crystal & space group & case & method & remark & calculated band gap [eV] & experiment \\
\hline
AgGeSeS2 & C2/m & -1.5% biaxial strain in the (001) plane & HSE12s & - & 0.0 & - \\
Sc3InO6 & P-3m1 & - & HSE & - & 4.3 & - \\
rubidium hexachlorozirconate & R-3 & - & DSH & - & 6.9 & - \\
dilithium peroxide & C2/m & -3.6% uniaxial strain along [010] & GGA-PBEsol & - & 2.5 & unstrained LiO (P63/mmc): optical gap = 3.0 eV (powder, 295 K, UV/Vis diffuse reflectance) \\
W2Ni & I4/mcm & - & HSE & - & 0.0 & - \\
W2TiSiC4 & P3m1 & - & HSE & - & 0.0 & - \\
Pb4GeSn3 & P-43m & - & HSE & - & 0.0 & - \\
HfMoGa & P4/nmm & - & HSE & - & 0.0 & - \\
Zr5Cr & P4/mmm & - & OFR2 & - & 0.0 & - \\
VSTe & P3m1 & - & PBEsol+SOC & - & 0.0 & - \\
BaSrBi2B2S8 & Cm & - & B3PW91 & - & 3.1 & - \\
HgMg3Se3Te & P3m1 & - & AM05 & - & 0.5 & - \\
ScIrAg6 & Fm-3m & - & WC & - & 0.0 & - \\
Ag2CuSi & P4/mmm & - & HSE & - & 0.0 & - \\
CoPdNi4 & P3m1 & +2.4% uniaxial strain along [11-20], other dimensions held & HSE & doubtful: the cell isn't fully relaxed & 0.0 & - \\
RhCuTe4 & P2/m & +0.8% uniaxial strain along [100] & HSEsol & - & 0.0 & - \\
Cu3Au-type PtNi3 & - & -1% biaxial strain in the (110) plane & SCAN & - & 0.0 & - \\
δ-Al3Ni2 & P-3m1 & -3% uniaxial strain along [11-20], other dimensions held & optB88-vdW & - & 0.0 & - \\
Pd3Se2 & R32 & at 10 GPa & MGGAC & - & 0.0 & - \\
SrMgGa2Al & I-4m2 & - & HSE12 & - & 0.0 & - \\
Cs3Li2I5 & Imm2 & - & HSE & - & 4.8 & - \\
RbCdSbBr3Cl3 & P1 & - & r2SCAN0+SOC & - & 4.5 & - \\
Ag2AlAsS4 & P1 & +1.6% biaxial strain in the (001) plane & HSE & - & 1.9 & - \\
NbB3 & R-3m & - & HSE & - & 0.0 & - \\
VNb2Rh3 & P4/mmm & on the lattice of TaNb2Rh3 & GGA-PBEsol & - & 0.0 & - \\
CuZrSe2 & P-3m1 & - & HISS & - & 0.0 & - \\
MgTaPt6 & Cmmm & - & WC & - & 0.0 & - \\
TaSi & I41md & on the lattice of TaAs & TM & - & 0.0 & - \\
rubidium niobate & P4mm & on the lattice of KNbO3 & sX-LDA & - & 2.7 & - \\
KYO2 & P63/mmc & - & WC & - & 4.1 & - \\
Ir2AlGa & Fm-3m & - & HSEsol & - & 0.0 & - \\
Hg4Br5ClI2 & Fmm2 & - & GW (G0W0 from r2SCAN) & - & 2.5 & - \\